Compound, Symmetry, Case, Theory, Average volume per atom [A^3/atom], measured
L12 ScGa3, -, -, DFT (PBEsol), 16.6, volume = 17.17 Å³/atom (diffraction)
Ta3CN2, "Imm2, orthorhombic", "ordering with Imm2 symmetry, 50% of pairs unlike", SevenNet-l3i5 (machine-learned potential), 11.1, -
ordered Sn0.5Si0.5O2, "P21, monoclinic", +4.5% axial strain in the [010] direction, DFT (PBE), 17.2, -
wurtzite InN, P63mc, -, TPSS, 16.0, volume = 15.39 Å³/atom (diffraction)
Au2MnSnS4, "I-42m, tetragonal", -, MACE-MPA-0 (machine-learned potential), 22.9, -
Al2S3, R-3c, -, MACE-MPA-0 (machine-learned potential), 17.6, -
hexagonal close-packed Pd, -, -, PW91, 15.4, Pd (Fm-3m): volume = 14.75 Å³/atom (diffraction)
CoCu, "P63/mmc, hexagonal", under biaxial strain of +1.5% in the (0001) plane, DFT (PBEsol), 11.2, -
NiCu2Al, P2/m, +1.2% biaxial strain in the (010) plane, optB88-vdW, 12.3, -
ordered GaTe0.5Se0.5, "P-6m2, hexagonal", under biaxial strain of -3% in the (0001) plane, PET-OMat-S+D3(BJ) (machine-learned potential), 26.0, -
ordered Hf0.2Zr0.8N, "I4/m, tetragonal", under biaxial strain of +2.4% in the (100) plane, MACE-MPA-0 (machine-learned potential), 12.5, -
Hf5Nb3C8, P4/mmm, P4/mmm order with 50% unlike pairs, SevenNet-l3i5 (machine-learned potential), 12.1, -
In3BSb2P2, Cmm2, at 3 GPa, PET-MAD-S 1.6 (machine-learned potential), 24.3, -
fluorite-type SnO2, Fm-3m, -, SevenNet-l3i5 (machine-learned potential), 11.3, SnO2 (P42/mnm): volume = 11.91 Å³/atom (diffraction)
ordered Hg0.25Zn0.75S, "P3m1, trigonal", -, Stillinger-Weber (force field), 21.1, -
Ga4Al3As7, "Cm, monoclinic", "ordering with Cm symmetry, 48% of pairs unlike", MACE-MPA-0 (machine-learned potential), 23.5, -